Computed values

With AM05, we obtain for BaTiS$_{3}$ (space group P4mm, No. 99) a volume of 21.8 Å³ per atom. Experiment gives BaTiS3 (P63/mmc) a volume of 22.92 Å³/atom (diffraction). With HSE06 hybrid DFT, we obtain for MnFe$_{2}$Ni (space group R$\bar{3}$m, No. 166) a volume of 13.2 Å³ per atom. With BEEF-vdW, we obtain for CsMgSbBr$_{6}$ (space group P312, No. 149) (P = 6 GPa) a volume of 31.5 Å³ per atom. With DFT (PBEsol), we obtain for SnTiGe2Te2 (space group P4mm) (-1.2% uniaxial deformation along [001]) a volume of 21.8 Å³ per atom. With r2SCAN meta-GGA, we obtain for AlGa3Se4Te2 (space group Cm) a volume of 27.9 Å³ per atom. Calculations on KVBr$_{5}$Cl (space group Imm2, No. 44) with DFT-LDA yield a volume of 28.1 Å³ per atom. With HSE06 hybrid DFT, we obtain for Ti$_{2}$Pt$_{2}$Pd$_{2}$InAl (space group P$\bar{4}$m2, No. 115) a volume of 15.7 Å³ per atom. Calculations on half-Heusler ScAuSn (space group F$\bar{4}$3m, No. 216) (-2% uniaxial strain parallel to [001]) with PET-OMat-S (machine-learned potential) yield a volume of 22.9 Å³ per atom. Measurements on unstrained ScAuSn (F-43m) find a volume of 22.04 Å³/atom (diffraction). Calculations on La$_{2}$Co$_{3}$Ge (space group R$\bar{3}$m, No. 166) with PET-OMat-S (machine-learned potential) yield a volume of 17.1 Å³ per atom. With r2SCAN+D3(BJ)+SOC, we obtain for Cd3HgSb4As4 (space group R3m) (+4.5% biaxial strain in the (0001) plane) a volume of 26.2 Å³ per atom. Calculations on ZnAl$_{2}$SeS$_{3}$ (space group Cm, No. 8) with SevenNet-0 (machine-learned potential) yield a volume of 22.1 Å³ per atom. With MACE-MPA-0 (machine-learned potential), we obtain for Ag$_{2}$Ga$_{3}$ (space group P$\bar{3}$m1, No. 164) a volume of 19.6 Å³ per atom. Calculations on Pd2AuIn (space group P4/mmm) with DFT (PBEsol) yield a volume of 16.2 Å³ per atom. Calculations on Ba$_{3}$B$_{2}$Ti$_{3}$O$_{12}$ (space group P$\bar{6}$2m, No. 189) (+1.6% biaxial strain parallel to (0001)) with r2SCAN meta-GGA yield a volume of 13.0 Å³ per atom. Experimentally, unstrained Ba3B2Ti3O12 (P-62m) has a volume of 13.03 Å³/atom (diffraction). With vdW-DF-C09, we obtain for Ta$_{9}$Sn$_{2}$Pb (space group C2/m, No. 12) a volume of 18.6 Å³ per atom. With DFT (PBEsol), we obtain for AgAl$_{4}$ (space group I4/mmm, No. 139) a volume of 16.2 Å³ per atom. Calculations on CuNb$_{2}$S$_{5}$O (space group P1, No. 1) with HSE06 hybrid DFT yield a volume of 21.6 Å³ per atom. Calculations on HgZn$_{3}$S$_{3}$Te (space group R3m, No. 160) (+0.8% uniaxial strain parallel to [1$\bar{1}$00]) with Stillinger-Weber (force field) yield a volume of 23.0 Å³ per atom. With r2SCAN+SOC, we obtain for In$_{2}$NAs (space group P3m1, No. 156) a volume of 21.4 Å³ per atom. With DFT (PBEsol), we obtain for Y$_{2}$SnAlC (space group P4/mmm, No. 123) a volume of 19.7 Å³ per atom. Calculations on SrLa2Al2 (space group Cmmm) with mBEEF yield a volume of 35.1 Å³ per atom. Calculations on TiHfCAs (space group P63mc) with r2SCAN-L yield a volume of 14.6 Å³ per atom. Calculations on InAl3Ga3P4Sb3 (space group Cm) (-1.5% biaxial strain in the (001) plane) with HSE06 hybrid DFT yield a volume of 24.0 Å³ per atom. With HISS, we obtain for ordered Ga$_{0.5}$Al$_{0.5}$P (space group Cm, No. 8) a volume of 20.2 Å³ per atom. Calculations on RbLuS2 (space group P63/mmc) with SOGGA yield a volume of 25.0 Å³ per atom. In experiments on RbLuS2 (R-3m), the volume is 26.25 Å³/atom (293 K, diffraction). Calculations on Ta$_{3}$W (space group P4/mmm, No. 123) with BLYP yield a volume of 18.1 Å³ per atom. Calculations on Ni$_{3}$PdAg (space group C2/c, No. 15) with SevenNet-l3i5 (machine-learned potential) yield a volume of 13.3 Å³ per atom. With EAM (force field), we obtain for TaNiCu$_{4}$ (space group F$\bar{4}$3m, No. 216) a volume of 12.6 Å³ per atom. With r2SCAN meta-GGA, we obtain for kesterite Cu2ZnGeS4 (space group I-4) (+2% biaxial strain in the (100) plane) a volume of 18.8 Å³ per atom. Calculations on Sn3Se4Te2 (space group P3m1) with rVV10 yield a volume of 28.9 Å³ per atom. With rMS-RPBEl, we obtain for TaVIr$_{6}$Al$_{4}$ (space group I4/mmm, No. 139) a volume of 13.9 Å³ per atom. With GFN1-xTB (tight binding), we obtain for Ga$_{5}$N$_{4}$P (space group R3m, No. 160) a volume of 15.0 Å³ per atom.